Zr3NbMo2N6 (zirconium niobium molybdenum nitride) in Cm, monoclinic, under biaxial strain of -1% in the (010) plane | PET-MAD-S 1.6 (machine-learned potential) | volume 11 Å³/atom
intermetallic PdNiCu4Ga4 in P4mm, tetragonal | PBE (remark: doubtful: it includes the strain energy of another functional's geometry) | formation energy -0.1 eV/atom
BaPbHf2O6 (barium lead hafnium oxide) in P4/mmm, tetragonal | PBE | calculated band gap 3.6 eV
NbW3Se8 (niobium tungsten selenide) in P-6m2, hexagonal, under biaxial strain of +2% in the (0001) plane | GFN1-xTB (tight binding) | density of states within about 0.4 eV of the Fermi level 0.294 states/eV per atom | energy relative to the unstrained cell 8.086 meV/atom | mean in-plane stress, positive in tension 3.342 GPa
Ta2HfC3 (tantalum hafnium carbide) in Immm, orthorhombic | PBEsol | calculated band gap 0.0 eV
CdZn5O6 (cadmium zinc oxide) in P3m1, trigonal | HSE06@PBE | calculated band gap 1.8 eV
ordered W0.5Mo0.5Se2 in P-3m1, trigonal, pressurized to 3 GPa | LDA | electron effective mass 0.49 m_e
indium monoarsenide (InAs) in Pmmn, orthorhombic | PBE+D3(BJ) (remark: doubtful: it includes the strain energy of another functional's geometry) | energy relative to the zinc blende structure 179.9 meV/atom
silver tantalate (AgTaO3) in R-3c, rhombohedral | HSE06@PBE | calculated band gap 3.7 eV
zirconium(IV) silicate (ZrSiO4) in P-4m2, tetragonal | GW (G0W0 from PBE) | calculated band gap 3.7 eV [experiment: ZrSiO4 (amorphous): band gap = 6.0 eV]
rock salt aluminium antimonide in Fm-3m, cubic | RPBE | density of states within about 0.2 eV of the Fermi level 0.583 states/eV per atom | mean Fermi velocity 8.625 10⁵ m/s
ordered Ga0.75Al0.25P0.75As0.25 in Cm, monoclinic, under biaxial strain of +3% in the (001) plane | PBE+D3 | hole mass (harmonic mean over directions) 0.180 m_e | energy relative to the unstrained cell 16.73 meV/atom | mean in-plane stress, positive in tension 4.065 GPa
VTaO2Se2 in Cmmm | PBEsol | volume 15 Å³/atom
manganese metastannate (MnSnO3) in R3c, rhombohedral | r2SCAN | largest spin moment on one atom 4.475 μB
Ga2BP3 in P3m1, trigonal | WC | electron effective mass 0.38 m_e
MnP-type WP in Pnma, at 3 GPa | PBE | lattice constant a 5.724 Å | lattice constant b 3.248 Å | lattice constant c 6.239 Å | density 12.30 g/cm³ | mean distance to the nearest neighbour 2.467 Å | shortest distance from W to its first shell of neighbours 2.467 Å [experiment: WP (Pnma): a = 5.717, b = 3.238, c = 6.219 Å (diffraction, on the paper's own axes); WP (Pnma) at ambient pressure: density = 12.365 g/cm³ (X-ray)]
L12 AuPd3 | PBE (remark: without LO-TO splitting) | highest zone-center phonon 191 cm-1
intermetallic ScVFe4 in P-3m1, trigonal | PBE | volume 13 Å³/atom
CsPbI3 in I4/mcm, +1.2% uniaxial strain along [100] | PBE+D3 | calculated band gap 1.4 eV
ordered Mg0.5Cd0.25Zn0.25O in Pm, monoclinic, +1.6% (001) biaxial strain, out-of-plane dimension fixed | PBEsol (remark: doubtful) | static dielectric constant 9
In3Al2BN6 in Cm | PBE | electron effective mass 0.18 m_e
ordered In0.75Al0.25N in Cm, monoclinic, under biaxial strain of +1.5% in the (001) plane | HSE06@PBE | calculated band gap 1.3 eV
VTa2NbS8 (vanadium tantalum niobium sulfide) in Pmmm, orthorhombic, under biaxial strain of -2% in the (001) plane | r2SCAN | density of states within about 0.4 eV of the Fermi level 0.428 states/eV per atom | spin polarisation near the Fermi level 23.05 % | largest spin moment on one atom 1.476 μB
magnesium indate (MgIn2O4) in I4/mmm, tetragonal | rSCAN (remark: doubtful: it includes the strain energy of another functional's geometry) | formation energy -1.7 eV/atom
Ge3TiO8 in Immm, on the lattice of Ge3SiO8 | PBEsol | hole mass (harmonic mean over directions) 1.341 m_e
lithium metagallate (LiGaO2) in I4_1/amd, tetragonal | CHGNet 0.3.0 (machine-learned potential) | volume 9 Å³/atom [experiment: LiGaO2 (Pna21): volume = 10.75 Å³/atom (diffraction)]
rutile titanium(IV) oxide in P4_2/mnm, tetragonal, pressurized to 3 GPa | PBEsol | hole mass (harmonic mean over directions) 2.675 m_e [experiment: TiO2 (anatase, I41/amd) at ambient pressure: hole mass = 0.8 m_e]
YLiSi (yttrium lithium silicide) in P-62m, hexagonal | PBE (remark: doubtful) | density of states within about 0.2 eV of the Fermi level 0.102 states/eV per atom
ordered Cs0.75Rb0.25Cl in Cmmm, orthorhombic, Cmmm ordered phase, 42% dissimilar pairs | PET-OMat-S (machine-learned potential) | volume 36 Å³/atom
AlSbP2Cl2 in P2/m, monoclinic | PBE | density of states within about 0.2 eV of the Fermi level 0.252 states/eV per atom
phenacite-type trigermanium tetranitride | TPSS | calculated band gap 2.3 eV
tungsten(IV) telluride (WTe2) in Pmn2_1, orthorhombic, under biaxial strain of -3.6% in the (001) plane | r2SCAN+D3(BJ) | calculated band gap 0.0 eV [experiment: WTe2 (1T' monolayer, Pmn21): band gap = 0.06 eV (monolayer, film, ARPES)]